First-principles data

1. α-SnSe [Pnma], on the r2SCAN+rVV10 structure: HSE computed band-gap energy 1.04 eV; vs observed: band gap = 0.83 eV (orthorhombic Pnma layered, 295 K, near-infrared absorption spectroscopy)